Computed values

According to GGA-PBE, zinc-blende ZnTe has a mean atomic volume of 30 Å³/atom. In experiments on it, the volume is 28.22 Å³/atom (diffraction). At the PET-OMAD-S (machine-learned potential) level, AgMo₃ (Pm3̄m, #221) shows a mean atomic volume of 15 Å³/atom. At the GFN1-xTB (tight binding) level, CuAu-ordered Ga₀.₅Al₀.₅As (P4̄m2, #115) (+2.4% (110) biaxial strain) shows a mean atomic volume of 23 Å³/atom. According to LDA, ScMg4 (I4/m) has a mean atomic volume of 22 Å³/atom. At the PBE+D3 level, CaCuO₂ (P4/mmm, #123) shows a mean atomic volume of 12 Å³/atom. At the GGA-PBEsol level, KO₃Br (R3m, #160) shows a mean atomic volume of 17 Å³/atom. Experiment gives it a volume of 16.95 Å³/atom (diffraction). At the r²SCAN level, GaInN2 (P3m1) shows a mean atomic volume of 14 Å³/atom. At the GGA-PBEsol level, InGa₂P₃ (I4̄m2, #119) shows a mean atomic volume of 22 Å³/atom.